First-principles data

QSGW with the vertex predicts that Rb2Zn3S4 in Ibam has an E_g (QSGW with vertex corrections) of 4.84 eV and a lowest direct QP bandgap (QSGW incl. vertex correction) of 4.84 eV.
QSGW with the vertex predicts that Hg2Nb2O7 in Fd-3m has an E_g (QSGW with vertex corrections) of 2.79 eV and a lowest direct QP bandgap (QSGW incl. vertex correction) of 3.43 eV. In the lab, Hg2Nb2O7 (Fd-3m) shows a band gap of 1.8 eV (n-type electrode).
QSGW with the vertex predicts that pyrite-type MgSe2 has an E_g (QSGW with vertex corrections) of 3.35 eV and a lowest direct QP bandgap (QSGW incl. vertex correction) of 3.63 eV.
QSGW with the vertex predicts that ZnAl2S4 in Fd-3m has an E_g (QSGW with vertex corrections) of 4.25 eV and a lowest direct QP bandgap (QSGW incl. vertex correction) of 4.28 eV. In the lab, ZnAl2S4 (Fd-3m) shows a band gap of 3.5 eV (single crystal, 300 K, optical absorption edge).
QSGW with the vertex gives ZnAlAsS in Pmn21 an E_g (QSGW with vertex corrections) of 3.06 eV and a lowest direct QP bandgap (QSGW incl. vertex correction) of 3.11 eV.
QSGW with the vertex predicts that InTeS in P21/c has an E_g (QSGW with vertex corrections) of 0.71 eV and a lowest direct QP bandgap (QSGW incl. vertex correction) of 1.22 eV.
QSGW with the vertex gives rutile GeO2 in P42/mnm an E_g (QSGW with vertex corrections) of 5.00 eV and a lowest direct QP bandgap (QSGW incl. vertex correction) of 5.00 eV. As measured, it has a band gap of 4.68 eV (rutile) and an optical gap of 5.35 eV (rutile, direct-allowed transition).
QSGW with the vertex gives Mg2InTaO6 in R3 an E_g (QSGW with vertex corrections) of 7.02 eV and a lowest direct QP bandgap (QSGW incl. vertex correction) of 7.12 eV.